First-principles data

We ran PBEsol+SOC on a Cl_S center in orthorhombic WMoSSe3 in Pmm2 (1 out of 8) and found that its net spin magnetic moment per cell is 0.989 μ_B, its largest local spin magnetic moment μ_spin is 0.335 μ_B and its maximum absolute site-resolved orbital moment m_orb is 0.007 μ_B.
We ran r2SCAN+SOC on a neutral Vac_Ge center in orthorhombic TaCuGe in Pnma (supercell size: 24 atoms) and found that its mean density of states in a window of roughly ±0.4 eV centred on EF is 0.338 states/eV per atom.
When orthorhombic Mg3Y2Cu2 in Cmmm is calculated with HISS+SOC (remark: doubtful: it relaxed to a cell whose proportions differ from the given one's by over 8%), the calculated band gap is 0.0 eV.
When the (1 0 1) face of tetragonal SrNi4In2 in I4/mcm (5.5 Å thick) is calculated with r2SCAN meta-GGA, the γ_surf is 1.1 J m⁻².
We ran rev-vdW-DF2 on orthorhombic HfTi3Ga2 in Pmc21 and found that its calculated band gap is 0.0 eV.
Measurements on Pt (Fm-3m) find a mean surface energy of 2.28 J/m² (polycrystal). When the (110) surface of Pt in I4/mmm (11.9 Å film) is calculated with DFT-LDA (remark: doubtful: it includes the strain energy of another functional's geometry), the γ_surf is 1.9 J m⁻².
We ran PET-OMat-S (machine-learned potential) on Ni6In2SnSb in P-6m2 (remark: without LO-TO splitting) and found that its highest optical phonon frequency at Γ is 282 cm^-1.
We ran r2SCAN meta-GGA on the (11-20) face of rhombohedral rubidium calcium chloride in R3c (7.5 Å thick) and found that its ionization potential (IP) is 7.4 eV.
When orthorhombic Ca2Sr6NiPd in Amm2 is calculated with DFT (PBEsol), the vL (polycrystal) is 3.285 km s⁻¹, the transverse elastic wave velocity in the polycrystal is 1.960 km s⁻¹ and the θD^el is 188.2 K.
Measurements on undoped Cu2ZnGeS4 (I-4) find a band gap of 2.25 eV (single crystal, spectroscopic ellipsometry at room temperature). We ran evGW@r2SCAN on a Pb_Zn center in kesterite copper zinc germanium sulfide in I-4 (1 out of 5) (remark: doubtful: the step to a band edge, which was taken from another method's bands, may not hold here) and found that its calculated max. energy gap near EF is 1.538 eV and its calculated HOMO-LUMO energy gap ΔEHL is 1.538 eV.
We ran r2SCAN+D3(BJ) on a two-dimensional structure of triclinic AuBi2F12 in P-1 (layer count 2) (remark: doubtful: the cells may differ in a second way, such as a distortion that only some of them made, so their differences needn't come from the stated change) and found that its mean density of states in a window of roughly ±0.2 eV centred on EF is 0.225 states/eV per atom.
When Hf substituting for Cu in delafossite ScCuO2 in R-3m (1 in 7) is calculated with DFT (PBEsol), the net spin magnetic moment per cell is 1 μ_B and the largest local spin magnetic moment μ_spin is 0.167 μ_B.
Experiment gives Ti2O3 (R-3c) a volume of 10.53 Å³/atom (diffraction). When corundum-type titanium(III) oxide is calculated with MACE-MPA-0 (machine-learned potential), the volume is 11 Å³/atom.
When the (0 1 0) face of orthorhombic InGa2P2Sb in Imm2 (6.2 Å thick) is calculated with DFT-LDA (remark: doubtful: it includes the strain energy of another functional's geometry), the γ_surf is 0.8 J m⁻².
When orthorhombic Ba2GaAsP in Pmmn is calculated with r2SCAN meta-GGA, the length of lattice vector a is 4.538 Å, the lattice constant b is 8.596 Å, the c-axis length is 7.962 Å, the theoretical density is 4.814 g cm⁻³, the mean nearest-neighbor separation is 2.802 Å and the shortest interatomic distance is 2.419 Å.
When the (11-20) face of rhombohedral BaThSb2 in R-3m (11.5 Å thick) is calculated with HSE06 hybrid DFT, the ionization potential (IP) is 3.6 eV.
We ran HSE06 hybrid DFT on the (010) surface of BaZnGa in Pnma (7.3 Å film) (remark: doubtful: it includes the strain energy of another functional's geometry) and found that its γ_surf is 0.6 J m⁻².
We ran HSE06 hybrid DFT on the (110) surface of Zr3NbPd2 in P4/mmm (9.5 Å film) and found that its mean density of states in a window of roughly ±0.2 eV centred on EF is 0.911 states/eV per atom.
We ran MS0 on orthorhombic La6HfSc2 in Immm and found that its calculated band gap is 0.0 eV.
When a neutral Ta vacancy in HfTa2Si2 in P4/mbm (30-atom cell, from the pure elements) is calculated with SevenNet-0 (machine-learned potential), the E_form is 2.2 eV.
When orthorhombic Co5Ir7 in Cmmm is calculated with HSEsol (remark: doubtful: the cell isn't fully relaxed), the net magnetic moment μ is 1.0 μB per atom.
When monoclinic HfZr2S2Te3Se in Cm is calculated with TM (remark: doubtful: it includes the strain energy of another functional's geometry), the ΔH_mix relative to HfZr2S2Se4 (Cm) and HfZr2S2Te4 (Cm) is 4.951 meV per atom.
When a Br_Te center (site 2 of 3) in trigonal HfPd2Te6 in P-3m1 (1 out of 24) is calculated with HSE06+D3(BJ), the mean density of states in a window of roughly ±0.4 eV centred on EF is 0.342 states/eV per atom.
When the (100) surface of UCuBi2 in P4/nmm (6.8 Å film) is calculated with DFT (PBEsol) (remark: not the ground state), the mean density of states in a window of roughly ±0.2 eV centred on EF is 2.040 states/eV per atom, the spin polarization near the Fermi level is 76.78 % and the largest local spin magnetic moment μ_spin is 2.232 μ_B.